DFT results

According to HSE06, Ba2TiSnO6 in P4/mmm (remark: doubtful: the step to a band edge, which was taken from another method's bands, may not hold here) has a computed bandgap energy of 4.07 eV. At the LDA level, the (100) surface of V2RuCoGe2 in Pmn21 (9.4 Å film) shows a N(E) within ~0.2 eV of E_F of 1.047 states/eV per atom. At the HSE06 level, a neutral Cd-on-Te antisite (Cd(Te)) (next to 3 Cd and 1 Zn) in CdZnTe2 in R3m, No. 160 (28-atom cell) shows a computed largest gap near E_F of 1.329 eV and a computed electronic gap between occupied and empty levels of 0.478 eV. According to PBE+D3(BJ), a 2D form of HfSn2S6 in R-3, No. 148 (1 layer) has an energy of cleavage of 0.33 J/m2. According to PBE+D3(BJ), Hf3Ta2S6Se4 in P3m1, No. 156 has a cell parameter a of 3.537 Å and a unit-cell edge length c of 29.44 Å. According to HSE06@PBE, a 2D form of BN in P-6m2, No. 187 (3 layers) has a computed bandgap energy of 5.75 eV. As measured, BN (P-6m2) has an optical gap of 6.1 eV (film, 1 layer, 10 K, deep-UV reflectance and photoluminescence). According to PBE, the (11-20) surface of LuScSbBi in R3m, No. 160 (4.3 Å film) has a ⟨d_NN⟩ of 2.872 Å, a slab thickness d between the centres of the outermost atoms of 2.890 Å and a smallest interatomic separation of 2.828 Å. According to PBEsol, In3Ga3Al4Sb10 in Pm has a formation energy from the elements of -0.09 eV atom⁻¹. At the PBEsol level, the (010) surface of SiGe in Ama2, No. 40 (22.2 Å film, hydrogen-capped) shows a centre-to-centre vertical distance between the film's highest and lowest atoms other than hydrogen of 20.83 Å and a shortest distance between non-H atoms of 2.343 Å. At the rVV10 level, a (111) film of Cr (about 11 Å thick) shows a WF of 4.42 eV. At the PBE level, the (100) surface of HInO2 in Pmn21 (8.2 Å film) (remark: doubtful: it includes the strain energy of another functional's geometry) shows an E_surf of 1.14 J/m2. According to HSE06+D3(BJ), the (11-20) surface of In3NP2 in P3m1, No. 156 (7.9 Å film) has a computed smallest direct gap of 1.458 eV. At the PBE+D3(BJ) level, a sheet of HfZr2VSe8 in C2/m (1 layer) (remark: doubtful) shows a magnetic moment per atom of 0.10 μB/atom. According to PBEsol, a vanadium-on-Sn substitution in kesterite-type Cu2ZnSnSe4 (1 in 4) has a computed electronic gap between occupied and empty levels of 0.000 eV. At the LDA level, the (110) surface of alpha-CuInSe2 (6.1 Å film) (remark: doubtful: it includes the strain energy of another functional's geometry) shows an E_surf of 0.49 J/m2. According to r²SCAN+rVV10, a neutral Au interstitial (Au(i)) in AuInO2 in R-3m, No. 166 (28-atom cell, from the pure elements) (remark: doubtful: it includes the strain energy of another functional's geometry) has an energy of formation of 2.64 eV. At the revPBE+D3(BJ) level, the (10-11) surface of Te-I (14.8 Å film) shows a computed bandgap energy of 0.00 eV. Experiment gives bulk Te (P3221) a band gap of 0.33 eV. According to PET-OMat-S (machine-learned potential), Hf2TaNb2CN4 in Cm has a formation energy from the elements of -1.23 eV atom⁻¹. At the r2SCAN level, the (100) surface of Pd2TeSe3 in P2_1, No. 4 (12.1 Å film) (remark: doubtful: it includes the strain energy of another functional's geometry) shows an E_surf of 0.48 J/m2. At the r²SCAN+rVV10 level, the (110) surface of B3 AlP (9.7 Å film) shows an IP of 5.97 eV. According to PET-OMAD-S (machine-learned potential), the (11-20) surface of BaMg2P2 in P-3m1, No. 164 (6.6 Å film) has an E_surf of 0.80 J/m2. At the LDA level, a 2D form of AlVTe4 in P2/m, No. 10 (1 layer) (remark: doubtful: it includes the strain energy of another functional's geometry) shows a formation energy from the elements of -0.16 eV atom⁻¹. At the PET-OMat-S+D3(BJ) (machine-learned potential) level, Lu3Pt2NiBi3 in Imm2, No. 44 shows a softest optical mode frequency at q = 0 (negative if unstable) of 70.59 cm-1. At the MS2 level, CuRh in P4/mmm (remark: doubtful) shows a N(E) within ~0.4 eV of E_F of 1.439 states/eV per atom.